Compound; Symmetry; Case; Theory; WF [eV]; observed
ErNiB4(010); #55; 2 B termination above Er; r2SCAN; 4.79; -
CuIrO4(100); #65; O termination above CuIrO2; r2SCAN; 6.80; -
U4Tc7Si6(111); #229; 3 Si termination above U4Tc6; r2SCAN; 3.98; -
La2RuRh3P4(001); #115; P termination above RuRh; r2SCAN; 4.86; -
DyNi2Ge2(101); #139; a half layer of Dy termination above Ni; r2SCAN; 3.56; -
La3Pt4Ga4(001); #71; La termination above 2 Ga; r2SCAN; 2.89; -
PtAuIn2; P-3m1; (0001) surface, ending in half a plane of Au over In; r2SCAN; 3.98; -
W2NiB2(112); #71; B termination above W; r2SCAN; 5.01; -
MgZrNi2Bi2(001); #122; 2 Ni termination above MgZrBi2; r2SCAN; 3.63; -
Y5Sn3; P63/mcm; (0001) surface, ending in Y3Sn3 over 2 Y; r2SCAN; 4.01; -
LaMgPd2Ge2(10-10); #164; LaMg termination above PdGe; r2SCAN; 2.70; -
LaCuGa3(112); #107; Ga termination above LaGa2; r2SCAN; 3.91; -
ZnSbN; Cm; (001) surface, ending in N over N and Sb; r2SCAN+rVV10; 4.65; -
BaBi2(001); #11; Bi termination above Bi; r2SCAN+rVV10; 4.73; -
Y2C; P-3m1; (0001) surface, ending in Y over C; r2SCAN+rVV10; 3.64; Y2C (R-3m): work function = 2.9 eV (polycrystal, photoelectron spectroscopy)
La4AlSi3(001); #25; La termination above Si, Si, La and La; r2SCAN; 2.20; -
ScHfN2(001); #123; HfN termination above ScN; r2SCAN; 1.88; -
Ag2CuGeS4(001); #82; Cu (out of AgCu) termination above 2 S; r2SCAN; 5.95; -
Zr2RuAl3(10-11); #194; Zr termination above Al; r2SCAN; 4.21; -
SrNi2Sb2; I4/mmm; (001) surface, ending in half a plane of Sr over Sb; r2SCAN; 2.36; -
ScPtGe(101); #62; Sc2PtGe termination above Pt; r2SCAN; 3.68; -
Ti2Co2Ir2GaAl; P-4m2; (101) surface, ending in 2 Co over GaAl; r2SCAN; 3.66; -
Ba2Pd3AuSb4; P-4m2; (001) surface, ending in half a plane of Ba over Sb; r2SCAN+rVV10; 2.27; -
Ta3PdCu; I4mm; (101) surface, ending in Ta over Cu, Ta and Ta; r2SCAN; 3.65; -